Q: What does DFT-LDA give for hcp Fe [P63/mmc]?
A: The Debye temperature Θ_D from the average sound velocity is 728.5 K.
In experiments on Fe (Im-3m), the Debye temperature is 464 K (single crystal, from elastic constants, from literature single-crystal elastic constants).

Q: What does DD-r2SCANH give for ZnN6 [P21/c] (+1.5% uniaxial deformation along [010])?
A: The calculated E_gap is 6.6 eV.

Q: What does rev-vdW-DF2 give for ReB2 [R-3m] (+1.6% (10-10) biaxial strain)?
A: The average DOS within approximately ±0.2 eV of the Fermi level is 0.297 states/eV per atom, the ΔE vs. the undeformed cell is 9.033 meV atom⁻¹ and the ⟨σ_∥⟩ (tension positive) is 9.437 GPa.

Q: What does HSE12 give for Zr2Ru [P-3m1]?
A: The minimum optical phonon frequency ω_min at the Γ point (imaginary modes negative) is 82.04 cm^-1.

Q: What does LAK give for La2GaFeO6 [R-3] (remark: not the ground state)?
A: The total magnetic moment per atom is 0.5 Bohr magnetons per atom.

Q: What does PET-OMAD-S (machine-learned potential) give for SrSc3Zn2 [P4/mmm]?
A: The c44 is 29.03 GPa, the VRH Poisson's ratio is 0.251, the speed of sound (longitudinal, polycrystalline) is 4.358 km s⁻¹, the transverse acoustic velocity v_T in polycrystalline form is 2.514 km s⁻¹ and the Debye temperature Θ_D from the average sound velocity is 291.8 K.

Task: estimate the GW (G₀W₀@HSE06) result for LiSc2BiO6 [R3].
Answer: calculated E_gap 4.3 eV

Task: estimate the r2SCAN meta-GGA result for SrPbF4 [R-3m].
Answer: minimum optical phonon frequency ω_min at the Γ point (imaginary modes negative) 68.36 cm^-1, lattice thermal conductivity at 300 K, averaged over x, y and z 2.676 W m-1 K-1, κ_L (⊥ c, 300 K) 2.828 W m-1 K-1, c-axis κ_lat at 300 K 2.374 W m-1 K-1 and mean κ_lat of the monoisotopic crystal at T = 300 K 2.677 W m-1 K-1

Task: estimate the DFT (PBEsol) result for ordered Cd0.5Hg0.25Mg0.25S [Pmm2] (remark: without LO-TO splitting).
Answer: top zone-centre optical mode 339 cm^-1

Q: What does r2SCAN meta-GGA give for La2GaSi2 [Immm]?
A: The electron-phonon interaction constant lambda is 0.735 and the electron mean free path at 300 K is 3.374 nm.

Q: What does r2SCAN meta-GGA give for Zr2Si [I4/mcm] (+1.6% (001) biaxial strain, out-of-plane dimension fixed)?
A: The average nearest-neighbor distance is 2.791 angstrom, the shortest center-to-vertex distance in the Si coordination polyhedron is 2.649 angstrom and the distance from Si to its farthest first-shell neighbor is 2.862 angstrom.

Task: estimate the DFT (PBEsol) result for LaAgZn2 [R3m] (remark: without LO-TO splitting).
Answer: top zone-centre optical mode 180 cm^-1